Simulation summary

rev-vdW-DF2 run on monoclinic Sb2OS2 [#12], two-dimensional structure, 2-layer-thick film finished: E_vac − E_CBM = 3.95 eV
PBE+D3(BJ) run on rhombohedral ZnSiCS [#160], two-dimensional structure, 2-layer-thick film finished: mean nearest-neighbour distance = 1.955 Å, thickness d from the bottommost to the topmost atom = 9.088 Å, mean interlayer spacing ⟨d⟩ = 5.910 Å
optB86b-vdW run on InS [I4/mcm] finished: average volume per atom = 24.9 Å3/atom [lab value: InS (Pnnm): volume 23.29 Å³/atom (diffraction)]
r2SCAN run on Ge2SiC [P-4m2], P substituting for Ge, 1 in 16 finished: energy of substitution = 0.20 eV
PBE run on ZrSiS [P4/nmm], (100) surface, 12.4 Å film finished: γ_surf = 1.56 J m⁻²
PBEsol run on rutile NiF2, (001) biaxial strain, ε∥ = -0.8% finished: largest atomic spin magnetic moment = 1.559 μ_B [lab value: unstrained NiF2 (tetragonal, P42/mnm): ordered moment 2 μB (for Ni, 23 K)]
PBE run on rhombohedral Zr3TeS2 [#155] finished: frequency of the highest optical mode at Γ in the computed cell = 280.3 cm^-1, alloy formation enthalpy from the P-6m2 parent compounds ZrTe and ZrS = 129.8 meV/atom
r2SCAN run on rhombohedral perovskite LaCuO3 (11-20) surface, 11.0 Å thin film (remark: doubtful: it includes the strain energy of another functional's geometry) finished: γ_surf = 1.08 J m⁻²